First-principles data

Calculations on CePd2Ga2 (#129) with DFT (PBEsol) yield a cell parameter a of 4.194 Å, a cell parameter along the c axis of 10.45 Å, a ρ_calc of 8.895 g cm⁻³, a mean nearest-neighbor separation of 2.623 Å, a minimum first-shell distance around Pd of 2.453 Å and a maximum distance from Pd to its first-shell neighbors of 2.526 Å. As measured, CePd2Ga2 (P4/nmm) has a = 4.425, c = 9.845 Å (polycrystal, 295 K, powder XRD).

With vdW-DF-C09, we obtain for MgGeN2 (#166) (biaxially strained by -1% in the (0001) plane) a lowest optical phonon frequency at Γ (imaginary shown as negative) of 224.0 cm^-1.

With DFT (PBE), we obtain for Sr2GaTaO6 (#87) (biaxially strained by -1% in the (001) plane) a low-frequency dielectric constant of 28.7. Measurements on unstrained Sr2GaTaO6 (complex perovskite) find a static permittivity of 27 (at microwave frequency).

Calculations on WVS3Te (#156) (cell parameters taken from WMoS3Te) with r2SCAN+rVV10 yield a net spin moment of 0.15 μB per atom.

Calculations on Nb2CN (P4/mmm) (+1% biaxial strain in the (001) plane) with r2SCAN meta-GGA yield a (001) out-of-plane strain of -0.487 %.

Calculations on In8GeSiO16 (#2) with MACE-MPA-0+D3(BJ) (machine-learned potential) (remark: without LO-TO splitting) yield a highest Γ-point phonon frequency of 752 cm^-1.

Calculations on NbFeAl (#8) with DFT (PBE) yield a net spin moment of 0.00 μB per atom.

With DFT-LDA, we obtain for wurtzite InAs (P63mc) (-1.5% biaxial strain in the (0001) plane) a lowest optical phonon frequency at Γ (imaginary shown as negative) of 38.45 cm^-1.

Calculations on Ga4Te3Se (P3m1) (+1% uniaxial strain along [0001]) with PBE+D3(BJ) yield an orientationally averaged effective hole mass (harmonic average) of 0.154 mₑ.

With r2SCAN+rVV10, we obtain for Ca5Cl2Br8 (P4/n) a conduction-band effective mass of 1.01 mₑ.

With DFT (PBEsol), we obtain for SiC (P-6m2) a density of states within about 0.2 eV of the Fermi energy of 0.284 states/eV per atom, an average Fermi velocity of 10.82 10⁵ m/s and a total energy with respect to the P3m1 structure of 1235 meV per atom.

With DFT-LDA, we obtain for TaNbW2 (C2/m) (C2/m order with 67% unlike pairs) (remark: doubtful: it includes the strain energy of another functional's geometry) an energy relative to the ordered P2/m structure of -3.188 meV per atom.